Computed values

SnGeSi4 [I-4m2] by r2SCAN meta-GGA → formation energy from the elements 0.1 eV atom⁻¹
Mo2S2SeTe [Pm] by rVV10 → formation energy from the elements -0.7 eV atom⁻¹
Ag8Sb [I4/mmm] by r²SCAN+SOC (remark: doubtful: it includes the strain energy of another functional's geometry) → formation energy from the elements 0.0 eV atom⁻¹
KGdTe2 [R-3m] by SevenNet-0+D3(BJ) (machine-learned potential) → formation energy from the elements -1.4 eV atom⁻¹
SrCuO2 [Cmcm] by r2SCAN meta-GGA → formation energy from the elements -1.9 eV atom⁻¹
Fe3N2 [Pnma] by HSE06 hybrid DFT (remark: doubtful: it includes the strain energy of another functional's geometry) → formation energy from the elements 0.2 eV atom⁻¹
BaSrMgS2I2 [I4mm] by HSE06 hybrid DFT → formation energy from the elements -1.9 eV atom⁻¹
B-V2O5 by AM05 (remark: doubtful: it includes the strain energy of another functional's geometry) → formation energy from the elements -2.4 eV atom⁻¹ [experimental value: V2O5 (Pmmn): formation enthalpy = -1551 kJ/mol, or -2.296 eV/atom (powder, 298 K, standard enthalpy quoted from the CRC Handbook)]
Ag8Al [I4/mmm] by r2SCAN meta-GGA → formation energy from the elements 0.0 eV atom⁻¹
Hf2Zr3Al [Amm2] by HSE06 hybrid DFT (remark: doubtful: it includes the strain energy of another functional's geometry) → formation energy from the elements -0.1 eV atom⁻¹
V5Cu [Cmmm] by HSE06 hybrid DFT (remark: doubtful: it includes the strain energy of another functional's geometry) → formation energy from the elements 0.1 eV atom⁻¹
Pt10CuAg [Cm] by PET-MAD-S 1.6 (machine-learned potential) (remark: doubtful) → formation energy from the elements 0.0 eV atom⁻¹
Mo2Si5C7 [R3m] by MS-PBEl (remark: doubtful: it includes the strain energy of another functional's geometry) → formation energy from the elements 0.0 eV atom⁻¹
Hf3TiV6Mo4 [Cm] by PET-MAD-S 1.6 (machine-learned potential) → formation energy from the elements 0.0 eV atom⁻¹
Ti4VGe3 [I4/mcm] by r2SCAN meta-GGA → formation energy from the elements -0.7 eV atom⁻¹
GaVO4 [Cmcm] by r2SCAN meta-GGA → formation energy from the elements -2.3 eV atom⁻¹
ScPd14Zn [P4/mmm] by r2SCAN meta-GGA → formation energy from the elements -0.3 eV atom⁻¹
Y2Pd2Cu3 [C2/m] by DFT (PBEsol) → formation energy from the elements -0.5 eV atom⁻¹
Mo3Ga2B2 [Immm] by r2SCAN meta-GGA → formation energy from the elements 0.1 eV atom⁻¹
Hf4Ta2NbC7 [C2/m] by DFT (PBEsol) → formation energy from the elements -0.9 eV atom⁻¹
ZnScAlSnN4 [Pm] by WC (remark: doubtful: it includes the strain energy of another functional's geometry) → formation energy from the elements -0.8 eV atom⁻¹
YSeF [P63/mmc] by r²SCAN+D3(BJ) → formation energy from the elements -3.2 eV atom⁻¹
HfZr2ZnO [Cmc21] by DFT (PBEsol) → formation energy from the elements -1.3 eV atom⁻¹
Y2NCl3 [Pbcn] by r²SCAN+D3(BJ)-ATM → formation energy from the elements -2.5 eV atom⁻¹